r2SCAN+rVV10 run on CsIn3Te4 (P4/mcc, tetragonal) finished: magnetic moment = 0.0 μB per atom
r2SCAN run on InMo3F12 (R-3, rhombohedral) finished: density = 4.60 g/cm³, energy above competing phases = 4 meV/atom, cohesive energy = 4.49 eV/atom
r2SCAN run on BaTi4Cu2 (P4/nmm, tetragonal) finished: formation energy = -0.1 eV per atom
r2SCAN run on Ti3Rh5 (Pbam, orthorhombic) finished: bulk modulus = 225 GPa
DD-r2SCANH with spin-orbit coupling run on AgCuCdGeSe4 (I-4, tetragonal) finished: calculated band gap = 0.6 eV
HSE06 run on La5P3Te (Cmcm, orthorhombic) finished: density = 5.59 g/cm³
r2SCAN+rVV10 run on BPF6 (P1, triclinic) finished: volume = 14 Å³ per atom
r2SCAN run on Cu3ScO3 (P2/c, monoclinic) finished: formation energy = -1.6 eV per atom
r2SCAN run on Mn2Rh2Al (I4/mmm, tetragonal) finished: formation energy = -0.7 eV per atom
r2SCAN run on TiSiO4 (I41/a, tetragonal) finished: shear modulus = 87.2 GPa, Young's modulus = 232 GPa
r2SCAN run on LiTa6O6 (P4/mmm, tetragonal) finished: magnetic moment = 0.0 μB per atom
r2SCAN run on Sc2VN3 (P-3m1) finished: volume = 10 Å³ per atom
r2SCAN+rVV10 run on MgCoTe3 (P21, monoclinic) finished: formation energy = -0.5 eV per atom
r2SCAN run on ZrMoN2 (P63/mmc, hexagonal), (10-13) surface plane finished: surface energy = 1.3 J/m²
the RPA on the bulk modulus (on r2SCAN's orbitals) run on Th2GeTe (R-3m, rhombohedral) finished: bulk modulus by the RPA = 83 GPa
r2SCAN run on LaYTiO5 (P21/c, monoclinic) finished: volume = 13 Å³ per atom
PBEsol+DMFT at 600 K with a fixed double counting, paramagnetic run on Fe6NiRh4Ga (Pmmm, orthorhombic), double counting: fixed, bands: pbesol, kelvin: 600 finished: paramagnet's gap by DMFT = 0.0 eV, paramagnet's largest lasting local moment along one axis by DMFT = 2.78 μB, largest instantaneous local moment along one axis by DMFT = 2.94 μB
r2SCAN+U+rVV10 run on MoBr2F2 (Cmce, orthorhombic) finished: density = 4.19 g/cm³, energy above competing phases = 109 meV/atom
r2SCAN run on AlPO4 (I-4, tetragonal) finished: volume = 15 Å³ per atom; vs experiment: volume = 12.94 Å³/atom (diffraction)
HSE06 run on HfTi2O5 (Cmcm, orthorhombic) finished: calculated least direct gap = 2.24 eV, density = 5.81 g/cm³
r2SCAN run on Ca7B2 (P63/m, hexagonal) finished: formation energy = 0.0 eV per atom
r2SCAN+DMFT at 600 K with J = 1.08 eV and a fixed double counting, paramagnetic run on Cr2Ga2C (P63/mmc), j: 1.08, double counting: fixed, bands: r2scan, kelvin: 600 finished: paramagnet's gap by DMFT = 0.0 eV, paramagnet's largest lasting local moment along one axis by DMFT = 1.25 μB, largest instantaneous local moment along one axis by DMFT = 2.51 μB
r2SCAN run on BaCu4N2 (P-1, triclinic) finished: density = 6.76 g/cm³, energy above competing phases = 59 meV/atom, cohesive energy = 4.12 eV/atom, states at Fermi level = 0.29 per eV per atom
r2SCAN+rVV10 run on MnSc2HfSe6 (P-3m1) finished: largest atomic moment = 4.37 μB, magnetisation = 0.00 T, lead of parallel spins over the best other order = -21 meV per magnetic atom
r2SCAN run on TiTaNb4Mn9Sn5 (I-4, tetragonal) finished: density = 8.43 g/cm³, energy above competing phases = 45 meV/atom, cohesive energy = 4.29 eV/atom, states at Fermi level = 0.52 per eV per atom
r2SCAN run on Ti11MnO4 (P63/mmc, hexagonal) finished: density = 5.04 g/cm³, energy above competing phases = 103 meV/atom, cohesive energy = 5.55 eV/atom, states at Fermi level = 0.56 per eV per atom
r2SCAN+rVV10 run on Er(OH)Se (P213, cubic) (remark: 4f moments left out) finished: magnetic moment = 0.0 μB per atom
r2SCAN+rVV10 run on BaGa4C5 (P-1, triclinic) finished: density = 4.85 g/cm³, energy above competing phases = 70 meV/atom, cohesive energy = 5.48 eV/atom, states at Fermi level = 0.18 per eV per atom
r2SCAN+rVV10 run on Mn3AlAs3 (C2221, orthorhombic) finished: density = 4.76 g/cm³, energy above competing phases = 23 meV/atom, cohesive energy = 3.77 eV/atom
HSE06 run on Ruddlesden–Popper Sr3V2O7 finished: calculated least direct gap = 2.12 eV, density = 5.28 g/cm³, energy above competing phases = 11 meV/atom
r2SCAN run on TiWSi (Fmmm, orthorhombic) finished: largest atomic moment = 0.24 μB, magnetisation = 0.00 T, size of the spin polarisation at Fermi level = 0.00 %, lead of parallel spins over the best other order = -5.1 meV per magnetic atom
r2SCAN run on In2V3Mo6S18 (P-1, triclinic) finished: formation energy = -0.9 eV per atom